| crystal | space group | system | functional | result | measured |
|---|---|---|---|---|---|
| cubic SnCoLa₃ | Pm3̄m | +1.6% isotropic strain within the (111) plane | PBEsol | lowest zone-centre optic mode frequency (negative when imaginary) 58.23 cm^-1 | - |
| hexagonal Zn₂Zr | P6₃/mmc | - | HSE06 | mean atomic volume 17.1 Å3/atom | Zn2Zr (Fd-3m): volume 16.86 Å³/atom (diffraction) |